{"formula": "hexagonal Pd₂Si", "case": "+0.75% axial strain in the [11-20] direction", "xc": "r²SCAN", "volume [Å³ per atom]": 14.1, "expt.": "unstrained Pd2Si (P-62m): volume = 13.94 Å³/atom (diffraction)"}
{"formula": "Cd₂Ag₄SiGeS₈", "sg": "Pm, #6", "case": "+1% (001) biaxial strain", "xc": "r²SCAN", "theoretical smallest direct gap [eV]": 1.259}
{"formula": "Pb₂P₂O₇", "sg": "C2/m, #12", "xc": "LC-ωPBE", "theoretical band gap [eV]": 9.38}
{"formula": "Mg2C3", "sg": "Pnnm", "case": "at 6 GPa", "xc": "r²SCAN", "volume [Å³ per atom]": 11.8}
{"formula": "AuSrTeF", "sg": "P4/nmm, #129", "xc": "PBEsol+D3", "remark": "doubtful: the cell is unstable against strain in DFT", "bulk modulus [GPa]": 66}
{"formula": "Sn₄ZnNi₂", "sg": "R-3m, #166", "xc": "HISS", "theoretical band gap [eV]": 0.00}
{"formula": "double perovskite TaYSr₂O₆", "xc": "r²SCAN", "volume [Å³ per atom]": 14.1, "expt.": "volume = 14.04 Å³/atom (293 K, diffraction)"}
{"formula": "GeCl3", "sg": "R-3", "xc": "rev-vdW-DF2", "volume [Å³ per atom]": 29.9}
{"formula": "Sr3CaS4", "sg": "P4/mmm", "xc": "GW (G0W0@r2SCAN)", "theoretical band gap [eV]": 4.23}
{"formula": "Mg3PtAu2", "sg": "P4/mmm", "xc": "GGA-PBEsol", "theoretical band gap [eV]": 0.00}
{"formula": "In₃KAs₂Se₂", "sg": "P-4m2, #115", "xc": "PBEsol+D3(BJ)", "remark": "doubtful: the gap is so narrow that the bands may be inverted", "hole mass (harmonic mean over directions) [m_e]": 0.492}
{"formula": "GaFeMn₆O₂", "sg": "Fm-3m, #225", "xc": "GGA-PBEsol", "net magnetic moment [μB per atom]": 1.89}
{"formula": "NiPtCo₃Fe₅", "sg": "P4mm, #99", "xc": "MS2", "density of states within about 0.2 eV of the Fermi level [states/eV per atom]": 0.687, "spin polarisation near the Fermi level [%]": -58.52, "largest spin moment on one atom [μB]": 2.980}
{"formula": "TiMnCoGa", "sg": "F-43m", "xc": "GGA-PBEsol", "net magnetic moment [μB per atom]": 0.23}
{"formula": "In₅SbS₄Te₅", "sg": "P3m1, #156", "xc": "r2SCAN+D3(BJ)", "density of states within about 0.4 eV of the Fermi level [states/eV per atom]": 0.186}
{"formula": "Ni₆PdFe", "sg": "P-6m2, #187", "xc": "PET-OMat-S (machine-learned potential)", "elastic constant C44 [GPa]": 56.52, "Poisson's ratio (Hill average)": 0.323, "longitudinal speed of sound in a polycrystal [km/s]": 5.477, "transverse speed of sound in a polycrystal [km/s]": 2.804, "elastic Debye temperature [K]": 413.7}
{"formula": "YCaSe₂", "sg": "R-3m, #166", "xc": "GGA-PBEsol", "remark": "without LO-TO splitting", "highest zone-center phonon frequency [cm⁻¹]": 218}
{"formula": "In2SeS", "sg": "P-6m2", "xc": "rev-vdW-DF2", "mean electron effective mass [electron masses]": 0.09}
{"formula": "CuNdO₃", "sg": "Pm-3m, #221", "xc": "GGA-PBEsol", "theoretical band gap [eV]": 0.00}
{"formula": "Ni₂RhSc₃Ge₃", "sg": "Amm2, #38", "xc": "r²SCAN", "lattice constant a [Å]": 3.900, "lattice constant b [Å]": 11.09, "lattice constant c [Å]": 6.547, "density [g/cm³]": 6.722, "mean distance to the nearest neighbour [Å]": 2.563, "shortest distance from Sc to its first shell of neighbours [Å]": 2.713}
{"formula": "Ti₃Ba₄Se₁₀", "sg": "I4/mmm, #139", "xc": "GGA-PBEsol", "volume [Å³ per atom]": 26.1}
{"formula": "WO₂", "sg": "I4₁/a, #88", "xc": "GGA-PBEsol", "volume [Å³ per atom]": 11.0, "expt.": "WO2 (P21/c): volume = 11.09 Å³/atom (diffraction)"}
{"formula": "Mg₄FeHf", "sg": "F-43m, #216", "xc": "BLYP", "remark": "not the ground state", "net magnetic moment [μB per atom]": 0.15}
{"formula": "MoY₆O₁₂", "sg": "R-3, #148", "xc": "r2SCAN+D3(BJ)", "static dielectric constant": 26.0}
{"formula": "Ga₂Cr₂Lu", "sg": "I4/mmm, #139", "xc": "MS1", "theoretical band gap [eV]": 0.00}
{"formula": "TaMoCo5Ni", "sg": "P4/mmm", "xc": "GGA-PBEsol", "theoretical band gap [eV]": 0.00}
{"formula": "Ni₃CoMn₂", "sg": "Cmmm, #65", "xc": "SOGGA", "formation energy [eV per atom]": 0.00}
{"formula": "CdPb₂SSe₂", "sg": "I4mm, #107", "case": "+0.8% (001) biaxial strain", "xc": "GGA-PBEsol", "density of states within about 0.2 eV of the Fermi level [states/eV per atom]": 0.080, "energy relative to the unstrained cell [meV/atom]": 1.147, "mean in-plane stress, positive in tension [GPa]": 1.004}
{"formula": "Ba₂Sb₂O₇", "sg": "C2/m, #12", "xc": "r²SCAN", "remark": "doubtful", "hole mass (harmonic mean over directions) [m_e]": 1.917}
{"formula": "NbZn4", "sg": "R-3m", "xc": "PET-OMat-S (machine-learned potential)", "formation energy [eV per atom]": 0.06}
{"formula": "Ga₃In₂P₄As", "sg": "Cm, #8", "case": "-2% axial strain in the [100] direction", "xc": "HSE", "theoretical smallest direct gap [eV]": 1.772, "energy relative to the unstrained cell [meV/atom]": 4.067, "uniaxial stress, positive in tension [GPa]": -2.745}
{"formula": "Zr₃Hf₃Y₄O₁₈", "sg": "Cm, #8", "case": "at 2.5 gigapascals", "xc": "SevenNet-0 (machine-learned potential)", "volume [Å³ per atom]": 14.3}